Hf3ZrO8 [I-42m], -1% biaxial strain in the (001) plane; PET-OMAD-S (machine-learned potential); average volume per atom: 10.7 Å³/atom
Al2 As5 B1 Ga1 In1 [Cm]; r2SCAN; average volume per atom: 21.8 Å³/atom
Ag1 Cu2 La8 [C2/m]; PET-OMat-S (machine-learned potential); average volume per atom: 30.8 Å³/atom
Ge1 Sn1 [C2/m]; r2SCAN; average volume per atom: 23.2 Å³/atom
As5 B6 Sb1 [Pm], -3% biaxial strain in the (100) plane; GFN1-xTB (tight binding); average volume per atom: 13.0 Å³/atom
Ir2 V3 [P4/mmm]; PBEsol; average volume per atom: 13.4 Å³/atom
C2 F2 O4 Xe1 [C2/m]; rVV10; average volume per atom: 16.8 Å³/atom
As4 Cd1 Ge2 Zn1 [I-4], +1.6% uniaxial strain along [001]; HSE06; average volume per atom: 24.2 Å³/atom
Cu2 Se1 [Cmcm]; r2SCAN; average volume per atom: 17.8 Å³/atom; vs experiment: Cu2 Se1 (F-43m): volume = 16.60 Å³/atom (diffraction)
Cl6 In1 Pd1 [P-1]; PET-OMAD-S (machine-learned potential); average volume per atom: 22.6 Å³/atom
Sr10N4SeS3 [P1], -2% biaxial strain in the (010) plane; PBEsol; average volume per atom: 24.0 Å³/atom
In2Al2SeS3 [C2/m], C2/m order with 60% unlike pairs; r2SCAN; average volume per atom: 26.2 Å³/atom